DFT results

ZrGeO4 [Cmmm, orthorhombic], biaxial ε∥ = -0.75%, (010) plane | MACE-MPA-0 (machine-learned potential) | mean atomic volume 11 A^3/atom; vs measured: unstrained ZrGeO4 (I41/a): volume = 10.41 Å³/atom (diffraction)
ordered HfTa0.5Nb0.5S2Se2 [C2/m, monoclinic] | rVV10 (remark: without LO-TO splitting) | highest phonon wavenumber at q = 0 (without LO–TO splitting) 316 cm-1
CuPS3 [P42/mnm, tetragonal], +2.4% axial strain in the [001] direction | r²SCAN | lattice parameter a 5.251 Å | lattice constant c 15.26 Å | density ρ 3.011 g cm⁻³ | ⟨dNN⟩ 2.099 Å | shortest S–neighbor distance in the first coordination shell 2.025 Å | d_max from S to its first coordination shell 2.291 Å; vs measured: unstrained CuPS3 (P42/mnm): a = 5.256, c = 15.066 Å (X-ray diffraction)
ordered Cs0.5Rb0.5AlS2 [C2, monoclinic], -1% axial strain in the [010] direction | r²SCAN | d_max from Rb to its first coordination shell 3.700 Å | average strain perpendicular to the loading direction 0.261 %